Within r2SCAN+U, Fe₈Si₃O₁₆ (space group Cm) is found to have a V/N of 10.3 Å³/atom.
Within G0W0 with the Bethe-Salpeter equation (from r2SCAN), CaTi2N2Cl4 (space group C2/m) (remark: estimated for the indirect exciton, with the direct one at 2.84 eV) is found to have a calculated optical energy gap from BSE on top of G0W0 of 2.71 eV.
Within r2SCAN+rVV10, ZrNBr (space group P2₁3) is found to have a V/N of 17.1 Å³/atom. When ZrNBr (Pmmn) is measured, the volume is 21.37 Å³/atom (diffraction).
Within HSE, Mg₂ZnN₂ (space group R3̄m) is found to have a V/N of 13.8 Å³/atom.
BaPt₂ (space group P6/mmm) was studied in GGA-PBE, where its bulk modulus B equals 77 GPa.
GaVO4 (space group P-421m) (no spin) was studied in GGA-PBE, where its V/N equals 10.2 Å³/atom.
BaMn₂UO₆ (space group Fm3̄m) was studied in r2SCAN+U, where its V/N equals 18.1 Å³/atom.
KCuCoF₇ (space group P2₁) was studied in r2SCAN+U, where its V/N equals 13.2 Å³/atom.
Cs₂PbHgF₆ (space group Fm3̄m) was studied in r2SCANh, where its calculated Eg equals 3.38 eV.
NiBr₂ (space group R3̄m) was studied in r2SCAN+rVV10, where its exfoliation energy equals 14.8 meV/Å^2.
La2CuFeO6 (space group P21/c) was studied in r2SCAN+U, where its maximum local magnetic moment equals 3.76 Bohr magnetons, its volume magnetization μ0M equals 0.30 T and its energy of the lowest non-ferromagnetic order relative to the ferromagnetic state equals 51 meV per magnetic atom.
KCrO₂ (space group R3̄m) was studied in r2SCAN+rVV10, where its net magnetization equals 0.00 μB per atom.
Within r²SCAN, CaLa₄Sb₄Te (space group I4/mmm) is found to have a ΔEf of -1.60 eV/atom.
CaMg₅N₄ (space group P3̄m1) was studied in r²SCAN, where its D_calc equals 2.95 g/cm3, its signed distance to the hull of all other phases (positive above) equals 72 meV atom⁻¹ and its cohesive energy (E_coh) equals 3.86 eV/atom.
Within r2SCAN+U, ZnNi₃Mn₅F₁₈ (space group P321) is found to have a net magnetization of 0.70 μB per atom.
NbCo₃Rh₆ (space group C2/m) was studied in r²SCAN, where its V/N equals 13.5 Å³/atom.